First-principles data

| Crystal | Space group | System | Method | Remark | Result | experiment |
|---|---|---|---|---|---|---|
| YScAuAg | P4mm | - | TM | doubtful: it includes the strain energy of another functional's geometry | E_f -0.49 eV/atom | - |
| AuAg2 | I4/mmm | point defect Pd_Ag, 1 in 18 | LDA | doubtful | electronic density of states near the Fermi level (within about 0.4 eV) 0.246 states/eV per atom | - |
| Cd7HgS4Se4 | P1 | neutral Se vacancy (site 2 of 4), 32-atom cell, from the pure elements | PET-MAD-S 1.6 (machine-learned potential) | - | defect formation enthalpy ΔHf 2.98 eV | - |
| TiIrGe | P-62c | point defect Hf_Ti, 1 in 12 | r2SCAN+SOC | - | electronic density of states near the Fermi level (within about 0.4 eV) 0.365 states/eV per atom | - |
| Fe11Si5 | Pm-3m | point defect Sb_Si (site 2 of 3), 1 in 10 | PBEsol | - | electronic density of states near the Fermi level (within about 0.4 eV) 0.807 states/eV per atom; M_tot per cell 25.67 μB; highest spin magnetic moment among all atomic sites 2.619 μB | - |
| Ga2Te5 | I4/m | - | HSE06 | - | calculated maximum bandgap in the neighbourhood of the Fermi energy 1.631 eV; calculated occupied-unoccupied gap 1.631 eV | Ga2Te5 (I4/m): smallest direct gap = 1.36 eV (film, optical absorption corrected for scattering) |
| SrSiAs2O8 | C2/m | - | PBEsol | - | average electron effective mass 0.46 m_0 | - |
| Cu2GeSTe2 | Imm2 | (100) surface, 6.2 Å film | r2SCAN | - | WF 4.94 eV | - |